- CuPdBa2P2 [#187], neutral point defect v_{Ba}, 24-atom simulation cell: DFT-PBEsol (remark: doubtful) density of states N(E) averaged over approximately EF ± 0.4 eV 0.523 states/eV per atom
- CdVI4 [#12], freestanding sheet, 2L: DFT (LDA) E_vac − E_CBM 4.4 eV
- Mo6VTi [#123], point defect Sn_{V}, 1 in every 4 substituted: MS1 density of states N(E) averaged over approximately EF ± 0.4 eV 0.705 states/eV per atom
- CuPt3Sc3Ge2(10-10) [#189], film 17.0 angstroms in thickness: DFT-r2SCAN surface energy σ 1.8 J/m2
- Cu4Pd5W(110) [#123], film 7.9 angstroms in thickness: HISS (remark: doubtful: it includes the strain energy of another functional's geometry) surface energy σ 1.7 J/m2
- Au3In5Sn [Imm2]: MACE-MPA-0 (machine-learned potential) bulk modulus B 55 GPa
- Ir3Se2Te4 [C2/m], (110) surface, 7.7 Å film: DFT-r2SCAN WF 5.2 eV
- rhombohedral perovskite lanthanum aluminate, point defect Er_{La}, 1 in every 8 substituted: DFT-PBEsol lattice parameter along the a axis 5.342 Å, length of lattice vector c 13.00 Å, mean dopant–neighbour distance over the 12 closest atoms 2.635 Å, change in cell volume per atom -0.807 %
- RhIr6Mo [#187], neutral point defect Rh_{Ir} (site 1 of 2), 24-atom simulation cell: r²SCAN+D3(BJ)-ATM density of states N(E) averaged over approximately EF ± 0.4 eV 0.963 states/eV per atom
- ZnRuO4(001) [#13], film 7.5 angstroms in thickness: DFT-PBEsol ionization potential 6.2 eV
- W3Ta2, (001)-oriented film, approx. thickness: 8 Å, orientation: {100} (parent cubic basis), substitution: Mo for outermost W: LDA+SOC density of states N(E) averaged over approximately EF ± 0.2 eV 1.403 states/eV per atom
- FeSbSe [P21/c], (010) surface, 6.0 Å film: HISS E_vac − E_CBM 4.4 eV
- GaBP2 [#156]: vdW-DF-cx theoretical gap between the highest occupied and lowest unoccupied levels 0.187 eV
- Fe2Si (diiron silicide) [#189], (10-10)-oriented surface, film 11.1 angstroms in thickness: PET-OMat-S (machine-learned potential) surface energy σ 2.2 J/m2
- TiWSi3C5 [#156], neutral point defect v_{Si} (site 3 of 3), supercell size: 40 atoms, reference: pure elements: DFT-PBEsol E_form 5.3 eV
- Sn6Au3Ni2Co(100) [#12], film 19.0 angstroms in thickness: r²SCAN+rVV10 (remark: doubtful: it includes the strain energy of another functional's geometry) surface energy σ 1.4 J/m2
- L11 CuPt, point defect Bi_{Cu}, 1 in every 16 substituted: DFT-r2SCAN lattice parameter along the a axis 2.740 Å, length of lattice vector c 12.94 Å, mean dopant–neighbour distance over the 12 closest atoms 2.823 Å, change in cell volume per atom 2.998 %
- ordered Mg0.5Hg0.25Zn0.25Se(100) [#121], film 8.9 angstroms in thickness: HSEsol theoretical band gap 1.8 eV
- MoAs2 (molybdenum diarsenide) [#36], (110)-oriented surface, film 9.3 angstroms in thickness: DFT-HSE06 (remark: doubtful: it includes the strain energy of another functional's geometry) surface energy σ 1.8 J/m2
- Co2TiSe3 [#11], freestanding sheet, 1L: DFT-r2SCAN theoretical band gap 0.0 eV
- SnCd4Se5(001) [#139], film 14.2 angstroms in thickness: DFT-HSE06 (remark: doubtful: this k-mesh is coarse for a metal) WF 4.4 eV
- GaAuMg2Sr [#107], neutral point defect Mg_{Ga}, supercell size: 25 atoms, reference: pure elements: DFT-HSE06 (remark: doubtful: it includes the strain energy of another functional's geometry) E_form 0.8 eV
- MnKSb [#129]: DFT-r2SCAN (remark: not the ground state) density of states N(E) averaged over approximately EF ± 0.2 eV 0.475 states/eV per atom, spin polarisation near the Fermi level -49.97 %, largest on-site spin moment 4.165 μB; vs measured: ordered moment 4 μB (for Mn, 11 K, neutron powder diffraction)
- LaSrAsSe [#160], point defect Br_{Se}, 1 in every 7 substituted: rSCAN (remark: doubtful: it includes the strain energy of another functional's geometry) energy of substitution 0.4 eV